{"compound": "LuRbSe2", "space_group": "R-3m", "system": "+2.25% shear strain between [11-20] and [1-100]", "method": "HSE06@PBE", "calculated direct band gap [eV]": 3.372}
{"compound": "W", "space_group": "P63/mmc", "method": "PW91", "remark": "without LO-TO splitting", "highest optical phonon frequency at Γ [cm-1]": 207}
{"compound": "V2Nb3CN4", "space_group": "Amm2", "method": "r²SCAN", "formation energy from the elements [eV per atom]": -1.1}
{"compound": "V2Te3", "space_group": "R-3", "method": "GGA-PBE", "net magnetic moment μ [μB/atom]": 0.8}
{"compound": "VMoTe2Se2", "space_group": "P3m1", "system": "+1.5% biaxial strain in the (0001) plane", "method": "rev-vdW-DF2", "strain perpendicular to the (0001) plane [%]": -0.905}
{"compound": "Tl3SbTe3", "space_group": "R3m", "method": "MACE-MPA-0 (machine-learned potential)", "remark": "doubtful: it relaxed to a cell whose proportions differ from the given one's by over 8%", "GH [GPa]": 4.72, "E_VRH [GPa]": 12.65, "c11 [GPa]": 18.91, "c12 [GPa]": 8.80, "c13 [GPa]": 10.62, "c33 [GPa]": 21.72}
{"compound": "AlTi", "space_group": "P4/nmm", "system": "+3% uniaxial strain along [110], other dimensions held", "method": "r²SCAN", "remark": "doubtful", "ΔE vs. the undeformed cell [meV atom⁻¹]": 6.881}
{"compound": "TiHfSbP", "space_group": "P3m1", "system": "P3m1 order with 25% unlike pairs", "method": "SevenNet-l3i5 (machine-learned potential)", "GH [GPa]": 45.73, "E_VRH [GPa]": 121.3, "highest zone-center phonon frequency of the computed cell [cm-1]": 390.9, "relative energy E_rel (reference: P63mc ordering) [meV atom⁻¹]": 1.140}
{"compound": "In3P2As", "space_group": "Imm2", "method": "GGA-PBEsol", "density [g cm⁻³]": 5.069, "average nearest-neighbour interatomic distance [angstrom]": 2.559, "lattice parameter along the a axis [angstrom]": 4.205, "lattice parameter b [angstrom]": 12.62, "cell length c [angstrom]": 5.945, "⟨d⟩ from the In site to its 4 NNs [angstrom]": 2.575}
{"compound": "WTiS3Se", "space_group": "P3m1", "system": "+1.5% biaxial strain in the (0001) plane", "method": "PBE+D3(BJ)", "lattice parameter along the a axis [angstrom]": 3.304, "cell length c [angstrom]": 11.95, "density [g cm⁻³]": 5.980, "average nearest-neighbour interatomic distance [angstrom]": 2.447, "minimum first-shell distance around Ti [angstrom]": 2.425, "longest Ti–neighbour distance in the first coordination sphere [angstrom]": 2.431}
{"compound": "TiSiO4", "space_group": "Cmmm", "method": "GW (G0W0@PBE)", "calculated band gap Eg [eV]": 2.9}
{"compound": "In2ZnSiO6", "space_group": "R-3", "system": "+3% biaxial strain in the (0001) plane, other dimensions held", "method": "PET-MAD-S 1.6 (machine-learned potential)", "ΔE vs. the undeformed cell [meV atom⁻¹]": 26.40, "mean in-plane stress σ∥ (positive = tensile) [GPa]": 12.65}
{"compound": "W2Ta3C3Si2", "space_group": "R3m", "method": "GGA-PBE", "calculated band gap Eg [eV]": 0.0}
{"compound": "HgBa", "space_group": "Pm-3m", "method": "GGA-PBE", "cell volume per atom [Å³/atom]": 38}
{"compound": "Rh2Eu2LuSi3", "space_group": "Cmcm", "method": "PBE+U", "cell volume per atom [Å³/atom]": 21}
{"compound": "ZrCrMnOs", "space_group": "I-4m2", "system": "on the lattice of ZrMoMnOs", "method": "GGA-PBE", "density of states within about 0.4 eV of the Fermi energy [states/eV per atom]": 1.278, "largest on-site spin moment [μ_B]": 2.350}
{"compound": "PbBeAs2", "space_group": "R3m", "method": "PET-MAD-S 1.6 (machine-learned potential)", "formation energy from the elements [eV per atom]": 0.0}
{"compound": "Bi2Sr4PN", "space_group": "Amm2", "method": "LDA", "remark": "doubtful: it includes the strain energy of another functional's geometry", "formation energy from the elements [eV per atom]": -0.9}
{"compound": "Ta2LaKO6", "space_group": "P4/mmm", "method": "WC", "density of states within about 0.2 eV of the Fermi energy [states/eV per atom]": 0.282}
{"compound": "InGaO3", "space_group": "R32", "system": "+0.75% uniaxial strain along [0001]", "lab value": "unstrained InGaO3 (β-Ga2O3 type, C2/m): band gap 3.3 eV (approximate)", "method": "HSE06@PBE", "calculated band gap Eg [eV]": 3.2}
{"compound": "CoCO3", "space_group": "R-3c", "method": "GGA-PBE", "largest on-site spin moment [μ_B]": 2.500}
{"compound": "CdCsF2I", "space_group": "Pmmm", "system": "-0.5% biaxial strain in the (001) plane", "method": "PBE+D3(BJ)", "cell volume per atom [Å³/atom]": 27}
{"compound": "SnBaO3", "space_group": "Imma", "system": "-1.6% uniaxial strain along [001]", "lab value": "unstrained SnBaO3 (Pm-3m): volume 13.87 Å³/atom (diffraction)", "method": "GGA-PBEsol", "cell volume per atom [Å³/atom]": 14}
{"compound": "Mo2W2ZrHf", "space_group": "Imm2", "method": "PET-MAD-S 1.6 (machine-learned potential)", "lowest Γ-point phonon frequency excluding acoustic modes (imaginary reported as negative) [cm-1]": 125.8}
{"compound": "ScAsSe2Te", "system": "isolated sheet", "method": "MS2", "remark": "doubtful", "E_vac − E_CBM [eV]": 4.3}
{"compound": "GeTiO4", "space_group": "P21", "system": "on the lattice of GeSiO4", "method": "HSEsol", "calculated direct band gap [eV]": 5.876}
{"compound": "ordered Na0.5K1.5S", "space_group": "Fd-3m", "method": "GGA-PBE", "orientationally averaged effective hole mass (harmonic average) [m₀]": 2.777}
{"compound": "VHfSiGe", "space_group": "Pmm2", "system": "at 10 GPa", "method": "GGA-PBEsol", "remark": "doubtful", "lattice parameter b [angstrom]": 7.227}
{"compound": "In5P2As3", "space_group": "Imm2", "system": "+2% biaxial strain in the (010) plane, other dimensions held", "method": "r²SCAN", "ΔE vs. the undeformed cell [meV atom⁻¹]": 9.675, "mean in-plane stress σ∥ (positive = tensile) [GPa]": 2.698}
{"compound": "ordered Sn0.25Ge0.5625Si0.1875", "space_group": "P3m1", "method": "GGA-PBEsol", "lattice parameter along the a axis [angstrom]": 4.131, "cell length c [angstrom]": 27.13, "density [g cm⁻³]": 5.023, "average nearest-neighbour interatomic distance [angstrom]": 2.487, "minimum first-shell distance around Si [angstrom]": 2.404, "longest Si–neighbour distance in the first coordination sphere [angstrom]": 2.557}
{"compound": "Pb2TiZrO6", "space_group": "P4/mmm", "method": "SevenNet-l3i5 (machine-learned potential)", "remark": "without LO-TO splitting", "highest optical phonon frequency at Γ [cm-1]": 764}
{"compound": "rocksalt InN", "method": "GGA-PBE", "remark": "doubtful", "density of states within about 0.2 eV of the Fermi energy [states/eV per atom]": 0.017}